TmCu4In (F-43m) was studied in DFT (PBE), where its energy of formation equals -0.3 eV per atom.

potassium tetrachloroborate (KBCl4) (I-42m) was studied in DFT (PBE), where its energy of formation equals -1.4 eV per atom.

Cu3Re4O12 (Im-3) was studied in r2SCAN meta-GGA, where its density equals 9.23 g/cm³, its energy above competing phases equals 140 meV/atom, its cohesive energy equals 5.34 eV/atom and its states at Fermi level equals 0.42 per eV per atom.

Within HSEsol, zinc telluride (ZnTe) (P4_2/mnm) is found to have a volume of 29 Å³ per atom. In the lab, ZnTe (F-43m) shows a volume of 28.22 Å³/atom (diffraction).

RbAg(NO3)2 (C2) was studied in r2SCAN meta-GGA, where its energy of formation equals -0.6 eV per atom.

PaON (F-43m) was studied in r2SCAN+rVV10, where its bulk modulus equals 255 GPa.

Within DFT (PBE), calcium orthostannate (Ca2SnO4) (Pbam) is found to have a calculated band gap of 2.8 eV. Measurements on it find a band gap of 5.05 eV.

Fe4Co5Ge3 (P3m1) was studied in r2SCAN meta-GGA, where its largest atomic moment equals 3.05 μB, its magnetisation equals 1.44 T, its size of the spin polarisation at Fermi level equals 86 % and its lead of parallel spins over the best other order equals 55 meV per magnetic atom.

Ag3PS4 (Pmn21) was studied in HSE06 hybrid DFT, where its calculated band gap equals 2.3 eV. In the lab, Ag3PS4 (Pmn21) shows a band gap of 2.43 eV (powder, diffuse reflectance).

Within r2SCAN meta-GGA, HgPtF6 (R-3m) is found to have a density of 8.45 g/cm³, an energy above competing phases of 65 meV/atom and a cohesive energy of 2.95 eV/atom. Experimentally, HgPtF6 (LiSbF6 type, R-3) has a density of 7.55 g/cm³ (powder).

Within HSE06 hybrid DFT, Pb2ZnF6 (C2/c) is found to have a calculated band gap of 5.9 eV.

Within r2SCAN+rVV10, KPt2Pb (R-3m) is found to have an energy of formation of -0.1 eV per atom.